{"formula": "LiAlSi2P4", "sg": "I-4", "xc": "the study of doping limits (r2SCAN+rVV10, against HSE06's band edges)", "p-type pinning energy relative to the VBM [eV]": 0.94, "E_C − E_F at the n-type doping limit [eV]": -0.06, "lesser of the p-type doping limit above E_V and the n-type doping limit below E_C [eV]": -0.06}
{"formula": "Gd2UO6", "sg": "P-3m1", "xc": "r2SCAN", "net magnetization [μ_B/atom]": 0.0}
{"formula": "ZrPt5Al", "sg": "C2/m", "xc": "PBEsol", "D_calc [g/cm^3]": 16.82, "energy relative to the most stable decomposition products [meV/atom]": 31, "Fermi-level density of states [per eV per atom]": 0.27}
{"formula": "cubic Hf3N4", "sg": "I-43d", "xc": "r2SCAN", "bulk modulus K [GPa]": 217, "expt.": "bulk modulus 227 GPa (powder, compression measurements)"}
{"formula": "Ca4Cu3Ga", "sg": "Amm2", "xc": "r2SCAN", "ΔH_f [eV per atom]": -0.2}
{"formula": "TiSi2N4", "sg": "R-3m", "xc": "r2SCAN", "bulk modulus K [GPa]": 101}
{"formula": "CaO3", "sg": "Aea2", "xc": "r2SCAN", "D_calc [g/cm^3]": 3.03, "energy relative to the most stable decomposition products [meV/atom]": 89, "cohesive energy per atom [eV per atom]": 4.19}
{"formula": "Nb5S4", "sg": "I4/m", "case": "(110) face", "xc": "r2SCAN", "adsorption energy of the undissociated H2 molecule with the r²SCAN meta-GGA [eV]": -0.34}